cubic Au$_3$S$_4$Ta (P-43m) | DFT (PBEsol) | bulk elastic modulus: 42 GPa
tetragonal CdMgS$_4$Zn$_2$ (I-42m) | DFT (PBEsol) | n$_{avg}$ (long-wavelength limit, mean over directions): 2.364
scheelite-type LuO$_4$V, (110)-plane biaxial strain: +2.4%, cell clamped out of plane | TPSSh | calculated band-gap energy: 3.50 eV; vs experiment: LuO4V (I41/amd): optical gap 3.76 eV (at an unstated temperature, by optical absorption, on a single crystal)
tetragonal BaCa$_2$PtSr (P4/mmm) | HSE06 hybrid DFT (remark: doubtful: it includes the strain energy of another functional's geometry) | formation energy: -0.43 eV per atom